In the lab, HfPdSn (F-43m) shows a volume of 20.83 Å³/atom (diffraction). Calculations on half-Heusler HfPdSn with r²SCAN+D4 yield a volume of 21 Å³/atom.
With HSE, we obtain for Nb₂CAs MAX phase an elastic constant C33 of 402 GPa, an elastic constant C44 of 188 GPa and an elastic constant C66 of 130 GPa.
In the lab, PtSb2 (Pa-3) shows a = 6.43 Å (300 K). With LDA, we obtain for pyrite-type PtSb2 (space group Pa-3) a lattice constant a of 6.421 Å.
Experiment gives Ni2Si (Pnma) a bulk modulus of 147 GPa (orthorhombic Pbnm, x-ray diffraction). With AM05, we obtain for delta-Ni₂Si a bulk modulus of 224 GPa.
Calculations on spinel CoCr₂O₄ (space group Fd-3m) (using the r2SCAN+U-optimized structure) with r²SCAN+U with independent particles and G0W0's gap, at long wavelengths yield a refractive index of 2.27 and a birefringence of 0.000.
When LaCuOSe (P4/nmm) is measured, the band gap is 2.8 eV (direct). With mTASK, we obtain for LaCuOSe (space group P4/nmm) (with r2SCAN cell and atomic positions) a calculated band gap of 2.4 eV.
Experiment gives CdIn2Te4 (I-4) a band gap of 1.27 eV (optical absorption). With HSE06+D3, we obtain for defect chalcopyrite CdIn2Te4 (space group I-4) a calculated band gap of 1.7 eV.
Calculations on MnPSe₃ (space group R-3) with BLYP (remark: it relaxed far from the starting structure) yield a volume of 49 Å³/atom.